VZrGe2 (P4/mmm, No. 123) by DFT (PBEsol) → bulk modulus 116 GPa
ScAlN2 (P4/mmm), +3.6% uniaxial strain along [110] by DFT (PBEsol) → bulk modulus 206 GPa
Mo3Ag (P4/mmm, No. 123) by PET-OMAD-S (machine-learned potential) → bulk modulus 199 GPa
TaRuN (P4/nmm) by PET-OMAD-S (machine-learned potential) → bulk modulus 302 GPa
alpha-Bi, external pressure of 4 GPa by DFT (PBEsol) → bulk modulus 61 GPa [experiment: Bi (I, R-3m) at ambient pressure: bulk modulus 31.5 GPa]
rutile GeO2 (P42/mnm, No. 136), under biaxial strain of +3% in the (100) plane by DFT (PBEsol) → bulk modulus 200 GPa [experiment: unstrained GeO2 (tetragonal, P42/mnm): bulk modulus 259 GPa]
TiTa3Al2C2 (P3m1) by r2SCAN meta-GGA → bulk modulus 194 GPa
AlRuTaTi (P4mm, No. 99) by DFT (PBEsol) → bulk modulus 160 GPa
Al2Ti (Cmcm, No. 63) by PET-OMAD-S (machine-learned potential) → bulk modulus 98 GPa
rock-salt RbBr, external pressure of 3 GPa by DFT (PBEsol) → bulk modulus 28 GPa [experiment: RbBr (rocksalt, Fm-3m) at ambient pressure: bulk modulus 13 GPa (293 K)]
SiC (P-6m2, No. 187) by DFT (PBEsol) → bulk modulus 200 GPa [experiment: SiC (phase not stated): bulk modulus 224 GPa]
wurtzite ZnO (P63mc), -0.5% biaxial strain in the (0001) plane by DFT (PBEsol) → bulk modulus 150 GPa [experiment: ZnO (wurtzite, P63mc): bulk modulus 142.6 GPa (x-ray diffraction under pressure)]
Li2AuSn (F-43m) by DFT (PBEsol) → bulk modulus 66 GPa
AlGaN2 (R-3m, No. 166) by DFT (PBEsol) → bulk modulus 248 GPa
Mg2NiAgSb2 (P-4m2) by PET-OMAD-S (machine-learned potential) → bulk modulus 72 GPa
PtTe (P42/mmc, No. 131) by DFT (PBEsol) → bulk modulus 96 GPa